Computed values

Q: What does HSE06@PBE give for rhombohedral CdHfP$_2$ [No. 160] (at 1 GPa)?
A: The calculated smallest direct gap is 2.534 eV.

Q: What does HSE06 give for Na2O [Pn-3m] (on the lattice of Ag2O)?
A: The calculated smallest direct gap is 1.959 eV.

Q: What does AM05 give for monoclinic Ge$_2$BiSbTe$_5$ [No. 8] (remark: doubtful: the gap is so narrow that the bands may be crossed or inverted)?
A: The calculated smallest direct gap is 0.243 eV.

Task: estimate the HSE06@PBE result for WMoO6 [P4/nmm] (+1% biaxial strain in the (110) plane).
Answer: calculated smallest direct gap 1.409 eV

Q: What does PBE0+D3(BJ) give for monoclinic TaNb$_2$N$_3$ [No. 8]?
A: The calculated smallest direct gap is 1.685 eV.

Q: What does r²SCAN give for orthorhombic CsCuBr$_3$ [No. 20] (under biaxial strain of -0.5% in the (010) plane)?
A: The calculated smallest direct gap is 0.452 eV.

Task: estimate the PBE+D3(BJ) result for trigonal SnNCl [No. 156].
Answer: calculated smallest direct gap 0.822 eV

Q: What does PBE0@PBE give for rhombohedral LaYAl$_2$O$_6$ [No. 155] (under biaxial strain of -1.2% in the (0001) plane)?
A: The calculated smallest direct gap is 7.399 eV.

Q: What does HSE06 give for CSi2O6 [C222]?
A: The calculated smallest direct gap is 7.822 eV.

Task: estimate the HSE06@PBE result for BaPbHf2O6 [I-42m].
Answer: calculated smallest direct gap 4.777 eV

Task: estimate the HSE06 result for Cu2InAlO4 [C2/m].
Answer: calculated smallest direct gap 2.643 eV

Q: What does HSEsol give for Cu2CdSnO4 [C2/m] (-0.75% biaxial strain in the (001) plane)?
A: The calculated smallest direct gap is 1.826 eV.

Task: estimate the GGA-PBE result for rhombohedral BaHgF$_2$Cl$_2$ [No. 166].
Answer: calculated smallest direct gap 1.967 eV

In the lab, ScNbO4 (P2/c) shows an optical gap of 4.8 eV (from a fit with excitons, not a Tauc plot, at room temperature, by diffuse reflectance, on a powder).
Task: estimate the HSE06 result for ScNbO4 [P-4m2] (at 12 GPa).
Answer: calculated smallest direct gap 3.732 eV

Task: estimate the GGA-PBEsol result for rhombohedral Sr$_2$HgB$_2$O$_6$ [No. 166].
Answer: calculated smallest direct gap 1.435 eV

Task: estimate the GGA-PBEsol result for monoclinic LaCu$_2$InO$_4$ [No. 12] (under biaxial strain of +1% in the (001) plane).
Answer: calculated smallest direct gap 1.034 eV